DFT results

| Crystal | Space group | System | Functional | Result | observed |
|---|---|---|---|---|---|
| VSe2 | R3m, No. 160 | at 4 GPa | DFT-LDA | cell volume per atom 17.4 Å³/atom | - |
| CsIrSe2 | P6_3/mmc, No. 194 | - | DFT-LDA | cell volume per atom 23.8 Å³/atom | - |
| Sc3YO | Pm-3m | at 0.5 GPa | GGA-PBEsol | density of states within about 0.2 eV of the Fermi energy 1.459 states/eV per atom | - |
| LaAuGa6 | P4/mmm | +1% biaxial strain in the (100) plane | r²SCAN | cell volume per atom 19.8 Å³/atom | - |
| La3YS6 | P3m1, No. 156 | ε_biax = -0.5% in the (11-20) plane | rev-vdW-DF2 | theoretical energy band gap 2.09 eV | - |
| Ag2Se | Pnma, No. 62 | - | GGA-PBEsol | Debye characteristic temperature from elastic data 180.4 K | Ag2Se (P212121): Debye temperature 141 K (298 K) |
| NaLaAuSb | F-43m, No. 216 | same cell size and shape as NaLaAuBi | GGA-PBEsol | minimum optical phonon frequency ω_min at the Γ point (imaginary modes negative) 48.22 cm^-1 | - |
| ordered Sn0.5Si0.5O2 | P222_1, No. 17 | - | r²SCAN | cell volume per atom 17.7 Å³/atom | - |
| CaMgF4 | I41/a | - | GGA-PBEsol | cell volume per atom 12.3 Å³/atom | - |
| Pb5SnS6 | C2/m | - | r²SCAN | cell volume per atom 26.3 Å³/atom | - |
| MgYSn2 | P4/mmm, No. 123 | - | SCAN | heat of formation -0.58 eV atom⁻¹ | - |
| SrLaZnIn | F-43m, No. 216 | - | r²SCAN | heat of formation -0.42 eV atom⁻¹ | - |
| Ba2IrO4 | I4/mmm, No. 139 | ε_biax = +1% in the (110) plane | HSE12+SOC | theoretical energy band gap 0.00 eV | Ba2IrO4 (I4/mmm): band gap 0.11 eV (film, 295 K, optical absorption edge) |
| Zn2SnGe2O8 | C2/m | - | MACE-MPA-0+D3(BJ) (machine-learned potential) | Voigt–Reuss–Hill shear modulus 36.88 GPa; Hill-averaged Young's modulus 101.5 GPa; ω_max(Γ) of the simulation cell 675.8 cm^-1; Poisson's ratio νH in the Hill approximation 0.376; longitudinal wave speed cL in a polycrystal 5.602 km s⁻¹; polycrystalline shear wave velocity 2.498 km s⁻¹ | - |
| Li2SrBr4 | C2/m, No. 12 | - | GGA-PBEsol | electron effective mass 0.36 m₀ | - |
| AgZnInSe3 | P1, No. 1 | - | r²SCAN | ω_max(Γ) of the simulation cell 229.3 cm^-1 | - |